DFT results

1. NbPS [Immm]: phonons alone in PBEsol, at 300 K electron mean free path λ (300 K) 2.0 nm
2. SrPd2H3 [Immm]: DFT-r2SCAN volume per atom 11.8 Å3/atom
3. Rb2SrHgSb2 [Pmc2_1]: r²SCAN+rVV10 volume per atom 34.7 Å3/atom
4. BaAg2Ge2 [I4/mmm]: DFT-PBEsol volume per atom 22.1 Å3/atom; vs measured: volume 22.42 Å³/atom (diffraction)
5. Fe3Sn [Pm-3m]: DFT-r2SCAN heat of formation 0.09 eV atom⁻¹
6. Ac2GeCl2 [P-3m1], start: r²SCAN: GW (G0W0 from r²SCAN) theoretical bandgap energy 1.26 eV
7. SnS8F2 [P1]: DFT-r2SCAN magnetization M 0.00 μB per atom
8. BaGe3 [P6_3/mmc]: r²SCAN+rVV10 largest principal plasma frequency 9.38 eV, ω_p,max/ω_p,mid 3.6
9. Li3IrH4 [Cmcm]: the Wannier-Mott model (on r²SCAN's masses and permittivity) Wannier-Mott exciton radius 35.6 Å, exciton binding energy in the hydrogenic Wannier model 0.018 eV
10. lithium hexafluorogermanate [Fm-3m]: DFT-HSE06 (remark: without LO-TO splitting) highest-frequency Γ mode without LO–TO splitting 656 cm-1
11. NASICON-type rubidium zirconium phosphate: DFT-r2SCAN volume per atom 14.9 Å3/atom
12. HgSnCl3 [C2/m]: r²SCAN+rVV10 top vibrational frequency ν_max at q = 0 (no LO–TO correction) 280 cm-1
13. Th2O3Te [P4/nmm]: DFT-r2SCAN volume per atom 19.6 Å3/atom
14. MgBeSbN3 [P2_1]: r²SCAN+rVV10 heat of formation -0.55 eV atom⁻¹
15. CaVO2N [P4mm]: DFT-r2SCAN volume per atom 12.0 Å3/atom
16. NaCuH3 [I4/mmm]: linear response in r²SCAN electron-phonon interaction constant λ 0.48
17. Li2BeSiS4 [I-4]: DFT-r2SCAN calculated density 2.09 g/cm³, ΔE vs. competing phases -12 meV/atom, E_coh 4.15 eV atom⁻¹
18. Li6PbSi [P4/mmm], compare: mixture: LDA against the same mixture formation energy with respect to competing phases (LDA) 34 meV/atom
19. NaMgP [P4/nmm]: DFT-HSE06 theoretical bandgap energy 2.43 eV
20. NaCa2N [R-3m]: r²SCAN+rVV10 optical transmission window width above the lowest-energy plasmon 0.00 eV, hyperbolic bandwidth 0.68 eV, metric chroma (C*) 12, CIELAB lightness 58, a* (redness/greenness) 9, b* color value (+ yellow, − blue) 7
21. Bi2InS4Cl [C2/m]: DFT-HSE06 theoretical bandgap energy 2.34 eV
22. CoCu2Ga4 [P4/mmm]: DFT (LDA) volume per atom 13.1 Å3/atom
23. ScTiCN [R3m]: DFT-r2SCAN heat of formation -1.44 eV atom⁻¹
24. lead pyrovanadate [C2/c]: r²SCAN+rVV10 magnetization M 0.00 μB per atom